Calculated properties

Compound  Symmetry  Case  Method  Remark  Result  experimental value
TaRuPtNi  Pmmm, no. 47  -  WC  -  theoretical energy band gap 0.00 eV  -
In5GaSe3S3  P3m1, no. 156  +2.25% biaxial strain in (0001), no Poisson relaxation  rMGGAC  -  theoretical energy band gap 1.37 eV  -
Ni10SnGe  C2/m, no. 12  -  r2SCAN-L  doubtful: the cells may be in different spin or electronic states, so their differences needn't come from the stated change  average DOS within approximately ±0.4 eV of the Fermi level 1.109 states/eV per atom  -
Mg2AgZn2Hg  C2/m, no. 12  (001) biaxial strain, ε = +0.75%  BEEF-vdW  -  cell volume per atom 19.8 A^3/atom  -
Cs3Tl2InO6  C2/m, no. 12  -  r2SCAN+D4  -  relative permittivity εr (electronic contribution, averaged over directions) 4.811; zero-frequency electronic refractive index (directional average) 2.193  -
NSe2O  P-1, no. 2  under an applied pressure of 0.5 GPa  HSE06+D3(BJ)  without LO-TO splitting  ω_max(Γ) 903 cm-1  -
hexagonal Y2O3  P-3m1, no. 164  -  DFT-LDA  -  total (electronic + ionic) dielectric constant 18.0  Y2O3 (Ia-3): static permittivity = 15 (gate dielectric)
VB2  R-3m, no. 166  at the lattice parameters of WB2  DFT (PBEsol)  without LO-TO splitting  ω_max(Γ) 899 cm-1  -
Zr2PtS6  P-3m1, no. 164  -  MN15  -  theoretical lowest direct band-gap energy E_dir 3.563 eV  -
Pb4Bi2O  I4/mmm, no. 139  -  DFT (PBEsol)  without LO-TO splitting  ω_max(Γ) 140 cm-1  -
CaPb4Se5  I4/m  -  DFT (r2SCAN)  -  mass density 7.256 g cm⁻³; nearest-neighbor distance averaged over all atoms 3.019 Å; unit-cell edge length a 9.710 Å; lattice parameter c 6.135 Å; avg. distance from Se to its 6 NNs 3.070 Å  -
Ta2W2S7Se  P3m1, no. 156  -  rVV10  -  cell volume per atom 19.6 A^3/atom  -
NaBaSF  P4/nmm  +2.4% uniaxial strain along [001]  RS-DDH  -  theoretical energy band gap 5.29 eV  -
Cr2Ta2C3  C2/m, no. 12  -  hybrid DFT (HSE06)  -  average DOS within approximately ±0.2 eV of the Fermi level 0.255 states/eV per atom; Hill-averaged shear modulus GH 179.6 GPa; aggregate Young's modulus Y (VRH) 443.1 GPa; ν (Hill average) 0.234; longitudinal sound speed in the polycrystalline material 6.801 km s⁻¹; transverse sound velocity vt of the polycrystalline aggregate 4.010 km s⁻¹  -
AlCoMoNi  Pmmm, no. 47  -  DFT (PBEsol)  -  net magnetic moment μ 0.32 Bohr magnetons per atom  -
Be5STe4  R3m, no. 160  -  hybrid DFT (HSE06)  -  cell volume per atom 20.7 A^3/atom  -
TiBiSe2  P-6m2  -  TM  -  cell volume per atom 23.9 A^3/atom  -
Ta2WNb2C5  P3m1, no. 156  -  PET-OMat-S (machine-learned potential)  -  ΔHf -0.20 eV/atom  -
ScIn2AuO6  P-1  -  DFT (PBEsol)  -  effective mass of electrons 1.06 m0  -
ScTiNO2  I2_12_12_1, no. 24  -  TM  -  cell volume per atom 10.9 A^3/atom  -
Nb2SnS6  P-3m1, no. 164  -  DFT-LDA  doubtful: it includes the strain energy of another functional's geometry  ΔHf -0.93 eV/atom  -
W2RhNi  Pmm2, no. 25  -  optB88-vdW  -  average DOS within approximately ±0.2 eV of the Fermi level 0.697 states/eV per atom; mean Fermi velocity ⟨vF⟩ 4.265 10⁵ m/s  -
Ca3GeO  Imma  -  MACE-MPA-0 (machine-learned potential)  -  cell volume per atom 21.7 A^3/atom  Ca3GeO (Pm-3m): volume = 21.14 Å³/atom (diffraction)
Cd3ZnSe3Te  P3m1, no. 156  -  DFT (PBEsol)  -  bulk elastic modulus 51 GPa  -
CIN  R3m, no. 160  under an applied pressure of 4 GPa  HSE06+D3  -  unit-cell edge length a 6.131 Å; lattice parameter c 5.729 Å; mass density 4.085 g cm⁻³; nearest-neighbor distance averaged over all atoms 1.435 Å; shortest C–X distance (X in the first shell) 1.156 Å; maximum distance from C to its first-shell neighbors 1.156 Å  CIN (hexagonal, R3m) at ambient pressure: a = 6.87, c = 6.02 Å
ScAt3  Cmcm, no. 63  -  r2SCAN+D3(BJ)  -  harmonic mean of the directional hole effective masses 0.356 m0  -
Cs3Rb3Au2Br4  C2/m, no. 12  -  DFT (r2SCAN)  -  theoretical energy band gap 3.60 eV  -
MnO  Cmc2_1, no. 36  -  DFT (r2SCAN)  -  theoretical energy band gap 0.65 eV  MnO (manganosite, Fm-3m): band gap = 3.6 eV
YTiNO2  I2_12_12_1, no. 24  -  DFT (PBEsol)  -  harmonic mean of the directional hole effective masses 0.857 m0; Hill-averaged shear modulus GH 100.0 GPa; aggregate Young's modulus Y (VRH) 257.6 GPa; ν (Hill average) 0.288; longitudinal sound speed in the polycrystalline material 7.905 km s⁻¹  -
Hg3ZnS2Te2  Pmm2, no. 25  +2.4% biaxial strain in (001), no Poisson relaxation  DFT (PBEsol)  -  lowest zone-center optical phonon frequency (negative if imaginary) 17.36 cm-1  -
CsHf2N3  P-3m1, no. 164  -  PBE0-1/3  -  theoretical lowest direct band-gap energy E_dir 4.150 eV  -
Au7Ge  Fm-3m, no. 225  -  r2SCAN+rVV10  -  ΔHf 0.08 eV/atom  -